DFT results

Ca2NI in R-3m was studied in HSE06@PBE, where its calculated VBM–CBM gap equals 3.5 eV.
Within HSE06@PBE, a sheet of InGaSe2 in P3m1 (3 layers) (remark: doubtful) is found to have an electron affinity (EA) of 4.2 eV.
Within DFT-PBE, a Cu3Ni(111) slab in Pm-3m, cubic (4.1 Å film) is found to have a vacuum work function of 5.0 eV.
O substituting for N (site 4 of 4) in Pb3Hf3N8 in Imm2 (1 in 16) was studied in DFT-PBE, where its lattice parameter a equals 6.604 Å, its b lattice parameter equals 6.593 Å, its unit-cell edge length c equals 9.592 Å, its average distance from the impurity site to the 4 nearest atoms equals 2.368 Å and its per-atom volume change ΔV/V0 equals 1.070 %.
NaSc3HgSbAs3 in R3m, rhombohedral was studied in vdW-DF-C09, where its hole effective mass (harmonic mean over directions) equals 0.607 mₑ.
Within DFT-PBEsol, a Sb substitutional on Pb (SbPb) (5-fold site) in Pb2WO5 in C2/m, monoclinic (12.5% Sb) (remark: doubtful) is found to have a lattice parameter a of 14.09 Å.
Within DFT-r2SCAN, the (100) surface of Sc2Ni2Sn in P4/mbm (10.5 Å film) (remark: doubtful: it includes the strain energy of another functional's geometry) is found to have a surface energy γ of 1.6 J m-2.
Within DFT-PBE, a SrPd2As2(100) slab in P4/nmm, tetragonal (4.5 Å film) is found to have a vacuum work function of 3.9 eV.
a vacancy-ordered double perovskite rubidium hexabromostannate(111) slab (18.4 Å film) was studied in WC, where its electron affinity (EA) equals 4.9 eV.
The (001) surface of γ-SnF2 in P41212 (6.1 Å film) was studied in PBE0@PBE, where its calculated smallest direct gap equals 4.970 eV.
A neutral vacant Cl site (VCl) in a sheet of aluminum chloride (AlCl3) (32-atom cell, Al-rich) was studied in DFT (LDA), where its ΔEf equals 2.0 eV.
An isolated sheet of MoReSe4 in Cm, monoclinic (1 layer) was studied in PBE+D3(BJ), where its electronic density of states near the Fermi level (within about 0.2 eV) equals 0.428 states/eV per atom.
Within DFT-PBE, a neutral vacant O site (VO) in zinc chromite (ZnCr2O4) in I4_1/amd, tetragonal (28-atom cell, from the pure elements) is found to have a ΔEf of 4.5 eV.
a Sc2InN3(010) slab in Immm, orthorhombic (6.9 Å film) was studied in DFT-r2SCAN, where its mean distance to the closest neighbouring atom equals 2.230 Å, its film thickness t from the outermost nuclear positions equals 4.580 Å and its minimum distance between any two atoms equals 2.191 Å.
Within SevenNet-l3i5 (machine-learned potential), a neutral P-on-In antisite defect (PIn) (site 5 of 6) in In6P5Sb in P1, triclinic (36-atom cell, from the pure elements) is found to have a ΔEf of 1.7 eV.
a GeSiCSn(11-20) slab in R3m, rhombohedral (5.6 Å film) was studied in WC (remark: doubtful: it includes the strain energy of another functional's geometry), where its surface energy γ equals 1.3 J m-2.
A (11-20) slab of magnesium germanium nitride (MgGeN2) in P3m1, trigonal (6.4 Å film) was studied in MACE-MPA-0 (machine-learned potential), where its surface energy γ equals 1.3 J m-2.
Within DFT-PBEsol, CoPd in R-3m is found to have a magnetic moment per atom of 1.1 μB per atom. When CoPd (phase not stated) is measured, the saturation moment per atom is 1.16 μB.
A neutral P vacancy (site 1 of 2) in MgSiP2O8 in Amm2 (24-atom cell, from the pure elements) was studied in PBEsol+D3 (remark: doubtful: it includes the strain energy of another functional's geometry), where its ΔEf equals 8.6 eV.
Within WC, a MgHgSe2(11-20) slab in P3m1, trigonal (6.4 Å film) is found to have a surface energy γ of 0.4 J m-2.
Li6CdCl8 in Fm-3m, cubic was studied in PBEsol+D3(BJ), where its Hill-averaged Poisson ratio equals 0.220, its longitudinal acoustic velocity (polycrystalline average) equals 4.941 km/s, its speed of sound (shear waves, polycrystal) equals 2.960 km/s and its Debye temperature derived from elastic moduli equals 377.8 K.
schiavinatoite (BNbO4) was studied in GW (G0W0@PBE), where its calculated VBM–CBM gap equals 3.9 eV.
A neutral Si-on-Ge antisite defect (SiGe) (next to 4 Ge) in Ge3Si in C2/m, monoclinic (under +1% of biaxial strain in the (11-20) plane, 32-atom cell, Si-rich) was studied in DFT (LDA) (remark: doubtful), where its ΔEf equals 0.1 eV.
Within DFT-PBEsol, CuZnS2 in P3m1, trigonal (under +2% of biaxial strain in the (0001) plane) is found to have a lattice parameter a of 3.741 Å and a unit-cell edge length c of 6.087 Å.
A N substitutional on S (NS) (next to 1 Mo and 2 W) in WMoS4 in Pmma, orthorhombic (1 in 16) was studied in GFN1-xTB (tight binding) (remark: doubtful: it relaxed to a cell whose proportions differ from the given one's by over 8%), where its calculated max. energy gap near EF equals 0.399 eV and its calculated energy gap between occupied and unoccupied states equals 0.000 eV. Experiment gives undoped WMoS4 (alloy, P63/mmc) a band gap of 1.4 eV (photoluminescence at ambient conditions).
alpha-NaH2N in Fddd was studied in DFT-PBEsol, where its E_form equals -0.4 eV/atom. In experiments on it, the formation enthalpy is -28.4 kcal/mol (298 K).
A neutral vacant C site (VC) in LaB5C in P4mm, tetragonal (56-atom cell, from the pure elements) was studied in DFT-r2SCAN, where its ΔEf equals 0.4 eV.
a Pt3Pd2(100) slab in C2/m, monoclinic (8.0 Å film) was studied in vdW-DF-C09, where its vacuum work function equals 5.3 eV.
Within PBE+D3(BJ), an I substitutional on S (IS) (next to 3 Ta) in TaMoS4 in P-6m2, hexagonal (1 in 16) is found to have a ΔE_sub of 0.6 eV.
GeSn3Si2N8 in Pm, monoclinic was studied in DFT-PBEsol, where its V/N equals 14 Å3/atom.
Within DFT-PBEsol, Ca3P2O8 in R-3m, rhombohedral is found to have a V/N of 11 Å3/atom. As measured, it has a volume of 11.42 Å³/atom (diffraction).
a CsCl-type cesium bromide(110) slab in Pm-3m, cubic (12.0 Å film) was studied in SCAN, where its ionization potential equals 5.5 eV. As measured, CsBr (Pm-3m) has an ionisation energy of 7.29 eV (photoelectric threshold).